DFT results

crystal & symmetry & case & method & remark & result & measured \\
\hline
WMoSe4 & Pmma & +2% biaxial strain in the (100) plane & PBE+D3(BJ) & - & longest distance from W to its first shell of neighbours 2.545 Å; strain normal to the (100) plane -0.766 % & - \\
trigonal Se & P3221 & -2.25% uniaxial strain along [11-20] & r²SCAN+D3(BJ) & - & calculated smallest direct gap 1.206 eV & unstrained Se (P3221): smallest direct gap 1.95 eV (at an unstated temperature) \\
ScYN$_{2}$ & P4/mmm & - & r2SCAN meta-GGA & - & formation energy -2.03 eV/atom & - \\
barium zinc fluoride & R-3m & under 15 GPa pressure & PBE+D3(BJ) & - & calculated band gap 4.54 eV & - \\
KBiZr2O6 & Amm2 & - & DFT (PBE) & - & calculated band gap 3.38 eV & - \\
PbSi$_{3}$C$_{2}$Ge$_{2}$ & P3m1 & - & DFT (PBE) & doubtful: it includes the strain energy of another functional's geometry & formation energy 0.62 eV/atom & - \\
Nb$_{2}$TaZrN$_{4}$ & P4/mmm & - & SevenNet-0 (machine-learned potential) & - & elastic constant C44 9.57 GPa; Poisson's ratio (Hill average) 0.422 & - \\
rock-salt barium sulphide & Fm-3m & - & GW (G₀W₀@LDA) & - & calculated smallest direct gap 3.717 eV & smallest direct gap 3.94 eV (NaCl structure, 2 K, at X) \\
mercury(I) bromide & I4/mmm & -1.6% strain applied along the [100] axis & DFT-LDA & - & calculated smallest direct gap 2.492 eV & - \\
MoWZr & Imma & under biaxial strain of +1% in the (001) plane & MACE-MPA-0 (machine-learned potential) & - & energy relative to the unstrained cell 2.955 meV/atom; mean in-plane stress, positive in tension 2.545 GPa & - \\
PbFe2ZrO6 & R3 & - & PET-OMat-S (machine-learned potential) & - & shear modulus (Hill average) 53.19 GPa; Young's modulus (Hill average) 140.6 GPa; elastic constant C11 245.8 GPa; elastic constant C12 122.6 GPa; elastic constant C13 74.43 GPa; elastic constant C33 177.4 GPa & - \\
rock-salt ScP & Fm-3m & - & DFT-LDA & without LO-TO splitting & highest zone-center phonon 334 cm-1 & - \\
Mn$_{2}$SrLiF$_{8}$ & I422 & - & PBE+U & - & magnetic moment 0.00 μB/atom & - \\
InAlPSb & R3m & on the lattice of InAlAsSb & HSE06 hybrid DFT & - & calculated band gap 0.65 eV & - \\
Co$_{10}$TiCa & P6/mmm & -4.5% biaxial strain parallel to (0001), zero out-of-plane strain & DFT (PBE) & doubtful & calculated band gap 0.00 eV & - \\
PtPd2NiSi4 & Pm & - & SevenNet-0 (machine-learned potential) & without LO-TO splitting & highest zone-center phonon 367 cm-1 & - \\